Simulation summary

compound	symmetry	case	experiment	theory	atomic volume [Å³ per atom]
ordered Ta0.5Nb0.5P	Imm2	(001) in-plane biaxial strain of +2%	-	PET-MAD-S 1.6 (machine-learned potential)	16.2
VTaN2	P-6	-	-	MACE-MPA-0 (machine-learned potential)	10.0
CuAu-ordered Ga2PAs	P-4m2	-	-	GFN1-xTB (tight binding)	23.2
tetragonal WSi2	I4/mmm	-3.6% uniaxial strain parallel to [001]	unstrained WSi2 (I4/mmm): volume = 13.48 Å³/atom (diffraction)	PBE	13.3
VTaO5	Cmcm	-	VTaO5 (Pnma): volume = 16.19 Å³/atom (diffraction)	r2SCAN	15.9
ReO3-type WO3	-	(111) in-plane biaxial strain of -0.8%	unstrained WO3 (P21/c): volume = 13.24 Å³/atom (diffraction)	PBEsol	13.7
TaW	Cmme	+0.5% biaxial strain in the (100) plane	-	PET-OMAD-S (machine-learned potential)	16.7
GaAlN2	P3m1	-	-	PBE+D3	11.1